Computed values

formula; symmetry; case; observed; method; volume per atom [A^3/atom]
rhombohedral Hf3N2; R3m; -; -; r2SCAN+rVV10; 13.7
trigonal Hg4S3Te; P3m1; -; -; Stillinger-Weber (force field); 26.9
anatase (titania); -; -0.8% (001) biaxial strain; unstrained TiO2 (I41/amd): volume = 11.17 Å³/atom (diffraction); LDA; 11.0
KAgF2; R-3m; -; -; r2SCAN; 21.1
tetragonal SrLa2S2F4; I4/mmm; -0.5% (001) biaxial strain; -; PBEsol; 17.5
tetragonal HfAlSe; P4/nmm; -; -; MACE-MPA-0 (machine-learned potential); 19.4
HgTe; P42/mnm; +1.5% biaxial strain in the (001) plane; unstrained HgTe (F-43m): volume = 33.50 Å³/atom (diffraction); r2SCAN+rVV10; 37.6
tetragonal TaTiRu4Rh2; P4/mmm; -; -; PBEsol; 14.0
ScPdCdZn; F-43m; -; -; HSE03+SOC; 17.6
Sc4HfAg; P4/mmm; -; -; vdW-DF2; 23.5
monoclinic Ta5Cr; C2/m; ε_[001] = -1%, uniaxial; -; HSEsol; 16.6
orthorhombic NbRuMo4; Cmm2; -; -; HSE06; 15.4